Calculated properties

Formula  Symmetry  Case  expt.  Functional  Result
NiTaF6  P4/mmm  ordered P4/mmm structure with 33% unlike-atom pairs  -  r2SCAN  mean density of states in a window of roughly ±0.4 eV centred on E_F 0.279 states/eV per atom; DOS spin polarization near E_F 0.98 %; largest atomic spin magnetic moment 1.793 μB
NpNi2Si2  I4/mmm  +2.25% biaxial strain in the (110) plane, other dimensions held  -  PBEsol+SOC  mean density of states in a window of roughly ±0.4 eV centred on E_F 1.541 states/eV per atom; largest atomic spin magnetic moment 3.074 μB; maximum absolute site-resolved orbital moment m_orb 3.335 μB
VWMoPd  I4mm  -  -  AM05  mean density of states in a window of roughly ±0.4 eV centred on E_F 0.709 states/eV per atom
ReWSe4  P-3m1  -  -  LDA  mean density of states in a window of roughly ±0.4 eV centred on E_F 0.548 states/eV per atom
Ag8Al3Ga3  Pm  Pm order with 67% unlike pairs  -  HSE12s  mean density of states in a window of roughly ±0.4 eV centred on E_F 0.247 states/eV per atom
Pd2Sn  Cmc2_1  -  -  optB88-vdW  mean density of states in a window of roughly ±0.4 eV centred on E_F 0.415 states/eV per atom
Sr3V2Se7  I4/mmm  -  -  r2SCAN  mean density of states in a window of roughly ±0.4 eV centred on E_F 0.563 states/eV per atom; DOS spin polarization near E_F 68.23 %; largest atomic spin magnetic moment 1.533 μB
tongbaite (Cr3C2)  -  at 1.5 gigapascals  -  OFR2  mean density of states in a window of roughly ±0.4 eV centred on E_F 0.687 states/eV per atom
Fe3Co4Ni5  Pmm2  -  -  TPSS  mean density of states in a window of roughly ±0.4 eV centred on E_F 0.808 states/eV per atom; DOS spin polarization near E_F -46.41 %; largest atomic spin magnetic moment 2.739 μB
Mg4Zr4Pd7Pt  Cm  -  -  optPBE-vdW  mean density of states in a window of roughly ±0.4 eV centred on E_F 0.620 states/eV per atom
Ag5NO4Se  P4/nmm  -  -  PBEsol  mean density of states in a window of roughly ±0.4 eV centred on E_F 0.079 states/eV per atom
Sr8NbRuO12  R-3  -  -  PBEsol  mean density of states in a window of roughly ±0.4 eV centred on E_F 0.172 states/eV per atom; DOS spin polarization near E_F -70.75 %; largest atomic spin magnetic moment 0.737 μB
Co2Cu2Ni  P-1  ordered P-1 structure with 61% unlike-atom pairs  -  r2SCAN  mean density of states in a window of roughly ±0.4 eV centred on E_F 0.729 states/eV per atom; DOS spin polarization near E_F -63.11 %; G_Hill 68.35 GPa; Hill-averaged Young's modulus 182.3 GPa; highest Γ-point phonon frequency of the simulation cell 287.1 cm^-1; largest atomic spin magnetic moment 1.981 μB
W2CoIr  Pmma  -0.75% biaxial strain parallel to (010)  -  r2SCAN  mean density of states in a window of roughly ±0.4 eV centred on E_F 0.733 states/eV per atom; strain energy 3.366 meV atom⁻¹; mean in-plane stress σ_∥ (positive = tensile) -4.989 GPa
CrVO4-type PVO4  -  parallel (FM) spin order  PVO4 (Cmcm): ordered moment = 0.8 μB (for V, 2 K, neutron powder diffraction)  PBEsol  mean density of states in a window of roughly ±0.4 eV centred on E_F 0.455 states/eV per atom; DOS spin polarization near E_F 99.97 %; largest atomic spin magnetic moment 1.869 μB
Mo2W2PdPt7  Pmm2  -  -  r2SCAN  mean density of states in a window of roughly ±0.4 eV centred on E_F 0.539 states/eV per atom
Nb2AlGa  C2/c  -  -  OFR2  mean density of states in a window of roughly ±0.4 eV centred on E_F 0.365 states/eV per atom
Hf6GeAs2  P-62m  ordered P-62m structure with 50% unlike-atom pairs  -  r2SCAN  mean density of states in a window of roughly ±0.4 eV centred on E_F 0.373 states/eV per atom
MnRh2WO8  Cmmm  -3.6% biaxial strain in the (100) plane  -  r2SCAN  mean density of states in a window of roughly ±0.4 eV centred on E_F 0.303 states/eV per atom; DOS spin polarization near E_F 16.55 %; largest atomic spin magnetic moment 2.919 μB; strain energy 54.36 meV atom⁻¹; mean in-plane stress σ_∥ (positive = tensile) -24.72 GPa
SbB2N3  P6_3/m  -  -  LDA  mean density of states in a window of roughly ±0.4 eV centred on E_F 0.486 states/eV per atom
Al3B4N4P3  R3m  -  -  MS-B86bl  mean density of states in a window of roughly ±0.4 eV centred on E_F 0.086 states/eV per atom
TiHf2NbO8  C222  -  -  PBEsol  mean density of states in a window of roughly ±0.4 eV centred on E_F 0.585 states/eV per atom; DOS spin polarization near E_F 12.41 %; largest atomic spin magnetic moment 0.123 μB
Zr2TiCo2Si3  Cmc2_1  -  -  vdW-DF-C09  mean density of states in a window of roughly ±0.4 eV centred on E_F 0.784 states/eV per atom
Ba2Ru3O8  C2/m  -2.4% biaxial strain parallel to (001)  -  PBEsol  mean density of states in a window of roughly ±0.4 eV centred on E_F 0.633 states/eV per atom; strain energy 5.532 meV atom⁻¹; mean in-plane stress σ_∥ (positive = tensile) -2.251 GPa